Computed values

Ge3Si (P-6m2), uniaxial strain ε = -1% along [0001]; GFN1-xTB (tight binding); strain-induced change in total energy: 0.928 meV per atom; uniaxial stress σ (positive in tension): -1.237 GPa
TiTaGeSi3 (C2), at 1.5 GPa; DFT (PBEsol); calculated energy band gap: 0.0 eV
PbZnSnS4 (R3m); PBE+D3(BJ); electronic density of states near the Fermi level (within about 0.2 eV): 0.277 states/eV per atom
Sn3TeSe5 (P31m), lattice fixed to that of Pt3TeSe5; DFT (PBEsol); electronic density of states near the Fermi level (within about 0.2 eV): 0.312 states/eV per atom
Ge2SSe (Pmn21), biaxially strained by -1.2% in the (010) plane; rev-vdW-DF2; calculated minimum direct energy gap: 0.918 eV; vs expt.: unstrained Ge2SSe (alloy, Pnma): smallest direct gap = 1.38 eV (polarised absorption and photoreflectance)
Hf2Zr2Si3Ge (Pm); DFT (PBEsol); mean atomic volume: 17 Å3/atom
cubic SnTiO3 (Pm-3m); r2SCAN meta-GGA; mean atomic volume: 12 Å3/atom
wurtzite InAs (P63mc); GFN1-xTB (tight binding); mean atomic volume: 28 Å3/atom; vs expt.: InAs (F-43m): volume = 27.79 Å³/atom (diffraction)